Ca2ZnBiAs in P21/m was studied in r2SCAN+rVV10, where its first-order pressure coefficient of the electronic gap equals -45.8 meV/GPa, its computed hydrostatic deformation potential of the gap (dE_g/dlnV) equals 1.49 eV, its computed aV (lowest direct gap) equals -1.89 eV and its bulk modulus under hydrostatic loading equals 32.6 GPa. LiSrBi in Pnma, no. 62 was studied in r2SCAN+rVV10, where its first-order pressure coefficient of the electronic gap equals -53.0 meV/GPa, its computed hydrostatic deformation potential of the gap (dE_g/dlnV) equals 1.75 eV, its computed aV (lowest direct gap) equals 1.75 eV and its bulk modulus under hydrostatic loading equals 33.0 GPa. Within r2SCAN, MgIn2HfO6 in R3 is found to have a first-order pressure coefficient of the electronic gap of 31.7 meV/GPa, a computed hydrostatic deformation potential of the gap (dE_g/dlnV) of -5.24 eV, a computed aV (lowest direct gap) of -5.26 eV and a bulk modulus under hydrostatic loading of 165 GPa. Within r2SCAN+U, spessartine (Mn3Al2Si3O12) is found to have a first-order pressure coefficient of the electronic gap of 25.4 meV/GPa, a computed hydrostatic deformation potential of the gap (dE_g/dlnV) of -4.53 eV, a computed aV (lowest direct gap) of -4.61 eV, a logarithmic volume derivative of the magnetic moment of 0.05 and a bulk modulus under hydrostatic loading of 179 GPa. Measurements on it find a bulk modulus of 171.8 GPa (spessartine, isothermal, powder XRD compression). Within r2SCAN, KAsF6 in R-3 is found to have a first-order pressure coefficient of the electronic gap of 87.1 meV/GPa, a computed hydrostatic deformation potential of the gap (dE_g/dlnV) of -1.82 eV, a computed aV (lowest direct gap) of -1.82 eV and a bulk modulus under hydrostatic loading of 20.9 GPa. PbCrPa2O8 in Cmmm, no. 65 was studied in r2SCAN, where its first-order pressure coefficient of the electronic gap equals -4.1 meV/GPa, its computed hydrostatic deformation potential of the gap (dE_g/dlnV) equals 0.60 eV, its computed aV (lowest direct gap) equals 0.03 eV, its logarithmic volume derivative of the magnetic moment equals 0.05 and its bulk modulus under hydrostatic loading equals 145 GPa. AgScTe2 in P-421m was studied in r2SCAN+rVV10, where its first-order pressure coefficient of the electronic gap equals -14.5 meV/GPa, its computed hydrostatic deformation potential of the gap (dE_g/dlnV) equals 0.79 eV, its computed aV (lowest direct gap) equals 0.65 eV and its bulk modulus under hydrostatic loading equals 54.3 GPa. gibbsite (alumina trihydrate) was studied in r2SCAN+rVV10, where its first-order pressure coefficient of the electronic gap equals 87.3 meV/GPa, its computed hydrostatic deformation potential of the gap (dE_g/dlnV) equals -5.40 eV, its computed aV (lowest direct gap) equals -5.04 eV and its bulk modulus under hydrostatic loading equals 61.9 GPa. Experimentally, Al(OH)3 (phase not stated) has a bulk modulus of 49 GPa. Within r2SCAN+rVV10, AgAuS in P2_1/m, no. 11 is found to have a first-order pressure coefficient of the electronic gap of -129 meV/GPa, a computed hydrostatic deformation potential of the gap (dE_g/dlnV) of 5.04 eV, a computed aV (lowest direct gap) of 5.04 eV and a bulk modulus under hydrostatic loading of 39.1 GPa. Within r2SCAN, AgTeO4 in P2_1/c, no. 14 is found to have a first-order pressure coefficient of the electronic gap of 5.7 meV/GPa, a computed hydrostatic deformation potential of the gap (dE_g/dlnV) of -0.62 eV, a computed aV (lowest direct gap) of -0.56 eV, a logarithmic volume derivative of the magnetic moment of -0.41 and a bulk modulus under hydrostatic loading of 110 GPa. Within r2SCAN, AgPtF6 in C2/c, no. 15 is found to have a first-order pressure coefficient of the electronic gap of 5.6 meV/GPa, a computed hydrostatic deformation potential of the gap (dE_g/dlnV) of -0.22 eV, a computed aV (lowest direct gap) of -0.27 eV, a logarithmic volume derivative of the magnetic moment of -0.15 and a bulk modulus under hydrostatic loading of 39.6 GPa. II-NaFeP2O7 was studied in r2SCAN+U, where its first-order pressure coefficient of the electronic gap equals 37.0 meV/GPa, its computed hydrostatic deformation potential of the gap (dE_g/dlnV) equals -2.89 eV, its computed aV (lowest direct gap) equals -2.81 eV, its logarithmic volume derivative of the magnetic moment equals 0.00 and its bulk modulus under hydrostatic loading equals 78.1 GPa. Ba2Mn(AsO4)2 in P2_1/c, no. 14 was studied in r2SCAN+U, where its first-order pressure coefficient of the electronic gap equals 16.8 meV/GPa, its computed hydrostatic deformation potential of the gap (dE_g/dlnV) equals -1.02 eV, its computed aV (lowest direct gap) equals -0.98 eV, its logarithmic volume derivative of the magnetic moment equals 0.01 and its bulk modulus under hydrostatic loading equals 60.6 GPa. Sr2CaF6 in Immm, no. 71 was studied in r2SCAN, where its first-order pressure coefficient of the electronic gap equals 68.4 meV/GPa, its computed hydrostatic deformation potential of the gap (dE_g/dlnV) equals -5.38 eV, its computed aV (lowest direct gap) equals -5.53 eV and its bulk modulus under hydrostatic loading equals 78.7 GPa. yttrium dioxymonocyanamide (Y2O2(CN2)) in P-3m1, no. 164 was studied in r2SCAN, where its first-order pressure coefficient of the electronic gap equals 14.1 meV/GPa, its computed hydrostatic deformation potential of the gap (dE_g/dlnV) equals -1.82 eV, its computed aV (lowest direct gap) equals -2.05 eV and its bulk modulus under hydrostatic loading equals 129 GPa. La5Y11O24 in P1 was studied in r2SCAN, where its first-order pressure coefficient of the electronic gap equals 12.8 meV/GPa, its computed hydrostatic deformation potential of the gap (dE_g/dlnV) equals -1.75 eV, its computed aV (lowest direct gap) equals -2.71 eV and its bulk modulus under hydrostatic loading equals 136 GPa. Within r2SCAN, K2BaTa2O7 in I4/mmm, no. 139 is found to have a first-order pressure coefficient of the electronic gap of 8.7 meV/GPa, a computed hydrostatic deformation potential of the gap (dE_g/dlnV) of -0.90 eV, a computed aV (lowest direct gap) of -0.72 eV and a bulk modulus under hydrostatic loading of 103 GPa. NZP-type caesium zirconium phosphate was studied in r2SCAN, where its first-order pressure coefficient of the electronic gap equals 60.4 meV/GPa, its computed hydrostatic deformation potential of the gap (dE_g/dlnV) equals -6.56 eV, its computed aV (lowest direct gap) equals -6.54 eV and its bulk modulus under hydrostatic loading equals 109 GPa. Within r2SCAN, SrCu2O3 in Cmmm, no. 65 is found to have a first-order pressure coefficient of the electronic gap of 3.5 meV/GPa, a computed hydrostatic deformation potential of the gap (dE_g/dlnV) of -0.32 eV, a computed aV (lowest direct gap) of -0.39 eV, a logarithmic volume derivative of the magnetic moment of 0.08 and a bulk modulus under hydrostatic loading of 89.6 GPa. YMoO4 in C2/c, no. 15 was studied in r2SCAN+U, where its first-order pressure coefficient of the electronic gap equals -8.6 meV/GPa, its computed hydrostatic deformation potential of the gap (dE_g/dlnV) equals 1.38 eV, its computed aV (lowest direct gap) equals 1.42 eV, its logarithmic volume derivative of the magnetic moment equals 0.19 and its bulk modulus under hydrostatic loading equals 161 GPa. cristobalite-type boron arsenate was studied in r2SCAN, where its first-order pressure coefficient of the electronic gap equals 28.0 meV/GPa, its computed hydrostatic deformation potential of the gap (dE_g/dlnV) equals -1.56 eV and its bulk modulus under hydrostatic loading equals 55.7 GPa. When BAsO4 (I-4) is measured, the bulk modulus is 49 GPa (powder, high-pressure X-ray diffraction). Ge2WF8 in P-1, no. 2 was studied in r2SCAN+U+rVV10, where its first-order pressure coefficient of the electronic gap equals -7.1 meV/GPa, its computed hydrostatic deformation potential of the gap (dE_g/dlnV) equals 0.12 eV, its computed aV (lowest direct gap) equals -0.01 eV, its logarithmic volume derivative of the magnetic moment equals 0.03 and its bulk modulus under hydrostatic loading equals 16.7 GPa. CsBeI3 in C2/m was studied in r2SCAN+rVV10, where its first-order pressure coefficient of the electronic gap equals -226 meV/GPa, its computed hydrostatic deformation potential of the gap (dE_g/dlnV) equals 2.67 eV, its computed aV (lowest direct gap) equals 3.03 eV and its bulk modulus under hydrostatic loading equals 11.8 GPa. Within r2SCAN+rVV10, mercury(II) orthoborate (Hg3(BO3)2) in R-3c, no. 167 is found to have a first-order pressure coefficient of the electronic gap of -56.3 meV/GPa, a computed hydrostatic deformation potential of the gap (dE_g/dlnV) of 2.06 eV, a computed aV (lowest direct gap) of 1.21 eV and a bulk modulus under hydrostatic loading of 36.6 GPa.